Q: What does rVV10 give for C2F6Zn (P21/c, #14) (under an applied pressure of 2 GPa)?
A: The V/N is 11.8 A^3/atom.

Q: What does PET-OMAD-S (machine-learned potential) give for BaLi2HfSe4 (I-42m, #121)?
A: The V/N is 26.3 A^3/atom.

Q: What does r2SCAN give for Sn4SeS3 (Pm, #6) (biaxially strained by -1.2% in the (010) plane)?
A: The V/N is 25.4 A^3/atom.

Q: What does HSE06 give for Na2NiCl5 (I4mm, #107) (remark: doubtful: it relaxed to a cell whose proportions differ from the given one's by over 8%)?
A: The V/N is 29.1 A^3/atom.

Q: What does HSE06 give for Ta3VCrN5 (R3m, #160)?
A: The V/N is 10.1 A^3/atom.

Task: estimate the MACE-MPA-0 (machine-learned potential) result for Sb8O8Te3S (P4/mmm, #123).
Answer: V/N 18.6 A^3/atom

Q: What does r²SCAN+D3(BJ) give for C6H10S6 (C2, #5) (under an applied pressure of 6 GPa)?
A: The V/N is 10.2 A^3/atom.

Task: estimate the PBEsol result for Mn5HgSe3Te3 (P3m1).
Answer: V/N 28.1 A^3/atom

Q: What does HSE06+D3(BJ) give for C10H12Br2CuN4O2 (P-1, #2)?
A: The V/N is 10.7 A^3/atom.
As measured, it has a volume of 10.84 Å³/atom (123 K, diffraction).

Q: What does PBEsol give for Zr3InN2 (P63/mmc, #194) (under an applied pressure of 8 GPa)?
A: The V/N is 14.6 A^3/atom.

Q: What does PBEsol give for NbMo5Ir2 (P-4m2, #115)?
A: The V/N is 15.3 A^3/atom.

Q: What does HSE06 give for BiMoN3 (Ama2) (-1% uniaxial strain along [100])?
A: The V/N is 15.4 A^3/atom.